Calculated properties

| Crystal | Symmetry | Theory | Result | lab value |
|---|---|---|---|---|
| BiInO<sub>2</sub> | #166 | HSE06 | calculated SOC-corrected band gap 0.00 eV | - |
| Y<sub>2</sub>MgFeC | #123 | r2SCAN | plasma energy 2.41 eV; rms Fermi velocity ⟨v_F²⟩^(1/2) 2.50 ×10⁵ m/s; ρ<sub>0</sub> × λ 23.2 ×10⁻¹⁶ Ω m²; lowest plasma frequency ω<sub>p</sub> 2.01 eV; maximum Drude plasma frequency 2.59 eV; product of bulk resistivity and mean free path (ρ<sub>0λ</sub>) along the optimal axis 20.0 ×10⁻¹⁶ Ω m² | - |
| Y<sub>3</sub>Mg<sub>3</sub>PdCu<sub>2</sub> | #189 | r2SCAN | occupation n_4d per Y atom 2.3; mean energy of the filled yttrium 4d states measured from the Fermi level -1.71 eV; occupation n_4d per Pd atom 9.6; mean energy of the filled palladium 4d states measured from the Fermi level -3.38 eV; occupation n_3d per Cu atom 9.7; mean energy of the filled copper 3d states measured from the Fermi level -3.19 eV | - |
| TiPd<sub>12</sub>Au<sub>3</sub> | #123 | r2SCAN | J<sub>s</sub> 0.038 T; spin polarisation P(E<sub>F</sub>) -12 % | - |
| Sc3Ag2Al | Cmmm | r2SCAN | interband ε<sub>2</sub> at 0.5 eV 44; interband ε<sub>2</sub> at 0.75 eV 29; interband ε<sub>2</sub> at 1 eV 19; interband ε<sub>2</sub> at 1.25 eV 18; interband ε<sub>2</sub> at 1.5 eV 18; interband ε<sub>2</sub> at 2 eV 14 | - |
| Hf2Ni2GaBi | I-42d | r2SCAN with spin–orbit coupling | bandgap (r2SCAN, SOC included) 0.43 eV | - |
| HfPd<sub>2</sub>Al<sub>5</sub> | #139 | r2SCAN | mean atoms-in-molecules (AIM) charge on Hf 0.72 e; mean atoms-in-molecules (AIM) charge on Pd -1.99 e; mean atoms-in-molecules (AIM) charge on Al 0.65 e | - |
| KNaSe<sub>5</sub> | #8 | r2SCAN with spin–orbit coupling | magnitude of the valence-band spin splitting 0.00 meV; valence-band spin-splitting coefficient α 0.07 eV Å; spin splitting of the conduction band 21 meV | - |
| La<sub>2</sub>Cu<sub>4</sub>GaSn<sub>3</sub> | #115 | r2SCAN | lightness in the CIE L*a*b* color space 76; CIELAB a* (+ red, − green) -1; colour coordinate b* 3; CIELAB chroma C* 3 | - |
| BaAuZn | #12 | r2SCAN | mean atoms-in-molecules (AIM) charge on Ba 1.23 e; mean atoms-in-molecules (AIM) charge on Au -1.13 e; mean atoms-in-molecules (AIM) charge on Zn -0.10 e | - |
| C<sub>12</sub>H<sub>19</sub>NO<sub>6</sub> | #4 | r2SCAN+rVV10 | N-site V<sub>zz</sub> -10.2 ×10²¹ V/m²; EFG asymmetry parameter η at the N site 0.27; magnitude of the N quadrupole coupling constant 5.06 MHz; highest nuclear quadrupole resonance frequency of nitrogen 4.14 MHz | - |
| NiP<sub>2</sub>TeO<sub>8</sub> | #2 | r2SCAN+U | formation enthalpy -1.9 eV atom⁻¹ | - |
| CeIn2GaI6 | R3 | r2SCAN+U | mean atoms-in-molecules (AIM) basin volume for Ce 22.7 Å3; mean atoms-in-molecules (AIM) basin volume for In 34.6 Å3; mean atoms-in-molecules (AIM) basin volume for Ga 25.4 Å3; mean atoms-in-molecules (AIM) basin volume for I 53.7 Å3 | - |
| Tl<sub>2</sub>U<sub>3</sub>NpO<sub>12</sub> | #166 | r2SCAN | energy above the hull (EAH) 72 meV atom⁻¹; E<sub>coh</sub> 6.17 eV atom⁻¹; calculated density 7.14 g/cm3; energy of formation including the spin-orbit interaction -2.927 eV atom⁻¹ | - |
| MgTe2F10 | Ibam | r2SCAN+rVV10 | nearest-neighbour bond length d(Te–F) 1.89 Å; nearest-neighbour bond length d(Mg–F) 1.90 Å | - |
| Sc5HfGa3 | P63/mcm | r2SCAN | formation enthalpy -0.5 eV atom⁻¹ | - |
| CdZnAsCl | R3m | r2SCAN+rVV10 | calculated band gap E<sub>g</sub> 0.0 eV | - |
| BaSn<sub>2</sub> | #227 | r2SCAN | V/N 32 Å^3/atom | BaSn2 (P-3m1): volume 34.65 Å³/atom (293 K, diffraction) |
| MgSc5N6 | C2/m | r2SCAN | Mg-site V<sub>zz</sub> 0.10 ×10²¹ V/m²; EFG asymmetry parameter η at the Mg site 0.43; magnitude of the Mg quadrupole coupling constant 0.484 MHz; highest nuclear quadrupole resonance frequency of magnesium 0.140 MHz | - |
| Zr<sub>2</sub>NiN | #63 | r2SCAN | lightness in the CIE L*a*b* color space 74; CIELAB a* (+ red, − green) 1; colour coordinate b* 1; CIELAB chroma C* 1 | - |
| MnNi<sub>3</sub>Al<sub>4</sub> | #123 | r2SCAN | density of states at the Fermi level 0.43 per eV per atom | - |
| La<sub>2</sub>AgGa<sub>3</sub> | #69 | r2SCAN | ρλ figure of merit along the worst transport axis 32.8 ×10⁻¹⁶ Ω m² | - |
| Sr<sub>2</sub>PdO<sub>3</sub> | #71 | r2SCAN | m<sub>h</sub>* along b 0.65 m_e; a-axis hole mass m<sub>h</sub>,a 6.2 m_e | - |
| K2CuF8 | C2/m | r2SCAN shifted to the HSE06 gap | RI at 589 nm (almost normal to the bc plane) 1.68; n<sub>b</sub>(589 nm) 1.69; refractive index at 9° from [001] at a wavelength of 589 nm 1.76 | - |
| MnGaCr<sub>4</sub>S<sub>8</sub> | #216 | r2SCAN | mean energy of the filled chromium 3d states measured from the Fermi level -3.43 eV; occupation n_3p per S atom 4.7; mean energy of the filled sulfur 3p states measured from the Fermi level -4.61 eV | - |
| La<sub>2</sub>AgAl<sub>3</sub> | #69 | r2SCAN | V/N 25 Å^3/atom | - |
| PtAgAu<sub>14</sub> | #38 | r2SCAN | Pt 5d partial density of states at the Fermi level per eV per Pt atom 0.47; Ag 4d partial density of states at the Fermi level per eV per Ag atom 0.063; Au 5d partial density of states at the Fermi level per eV per Au atom 0.11 | - |
| C14H8Cl2CuO4 | P21/c | HSE06 | largest unsigned sphere-projected magnetic moment among copper sites 0.73 Bohr magnetons | - |
| CuHfSn2S5 | Cmc21 | r2SCAN | Cu 3d partial density of states at the Fermi level per eV per Cu atom 0.89; Hf 5d partial density of states at the Fermi level per eV per Hf atom 0.15; Sn 5s partial density of states at the Fermi level per eV per Sn atom 0.17; Sn 5p partial density of states at the Fermi level per eV per Sn atom 0.093; S 3p partial density of states at the Fermi level per eV per S atom 0.42 | - |
| Cs<sub>3</sub>Au<sub>3</sub>As<sub>2</sub> | #166 | r2SCAN+rVV10 | mean atoms-in-molecules (AIM) basin volume for Cs 36.6 Å3; mean atoms-in-molecules (AIM) basin volume for Au 28.5 Å3; mean atoms-in-molecules (AIM) basin volume for As 31.6 Å3 | - |
| Hf<sub>2</sub>PdCu<sub>3</sub>Al<sub>2</sub> | #156 | r2SCAN | interband ε<sub>2</sub> at 0.5 eV 34; interband ε<sub>2</sub> at 0.75 eV 43; interband ε<sub>2</sub> at 1 eV 26; interband ε<sub>2</sub> at 1.25 eV 21; interband ε<sub>2</sub> at 1.5 eV 20; interband ε<sub>2</sub> at 2 eV 18 | - |
| Y4Mg3Cd | P4/mmm | r2SCAN | spectral width of the indefinite-permittivity range 0.00 eV; average interband ε₂ between 800 and 2500 nm 19 | - |